Simulation summary

compound & space group & experiment & method & volume [A^3/atom] \\
\hline
ScNi4Zn2 & P4_2/mnm & - & r2SCAN & 13 \\
cubic pyrochlore calcium pyrotantalate & - & volume 12.67 Å³/atom (diffraction) & r2SCAN & 13 \\
CePa3 & Pm-3m & - & PBE & 25 \\
Ba3BiBO3 & P-42_1m & - & r2SCAN+rVV10 & 25 \\
LaNiGa2 & Cmcm & - & PBEsol & 19 \\
U2W3Si4 & P2_1/c & - & r2SCAN & 17 \\
cesium silver bismuth chloride double perovskite & - & volume 31.43 Å³/atom (293 K, diffraction) & vdW-DF3-opt2 & 31 \\
LuMg2 & P4/nmm & - & r2SCAN & 25 \\
sodium hydroxide & P2_1 & NaOH (P21/m): volume 10.98 Å³/atom (diffraction) & r2SCAN+rVV10 & 9 \\
Cs3Hg2F7 & I4/mmm & - & r2SCAN & 21 \\
ScZrNi & Fmmm & - & r2SCAN & 18 \\
ThCr2Si2-type SrPd2Sb2 & - & - & r2SCAN+rVV10 & 23 \\
Pt2TlSb & P-6m2 & - & r2SCAN+rVV10 & 21 \\
TlHf5N4 & R-3m & - & r2SCAN & 14 \\
sodium orthonitrate & P-42_1c & - & r2SCAN & 11 \\
NdPO4 & C222 & NdPO4 (P21/c): volume 12.14 Å³/atom (diffraction) & PBEsol & 14 \\